DFT results

Compound & Symmetry & Case & Method & Remark & Result & expt. \\
\hline
Fe$_{3}$Co$_{2}$Ni & P4mm & (110) facet, 5.2 Å thick film & HSE06 & - & calculated energy gap 0.0 eV & - \\
α-silver gallium oxide & - & - & PBEsol & - & calculated energy gap 0.6 eV & optical gap = 2.38 eV (optical onset) \\
Mg2Ir5AlB2 & P4/mbm & Pt substituting for Ir (4-fold site), 1 in 20 & mBEEF & doubtful: it includes the strain energy of another functional's geometry & energy of substitution -0.2 eV & - \\
In$_{3}$AlN$_{3}$As & Pm & point defect V$_{In}^{×}$ (site 3 of 3), relative to the pure elements, supercell of 32 atoms & PBEsol & - & defect formation energy 1.6 eV & - \\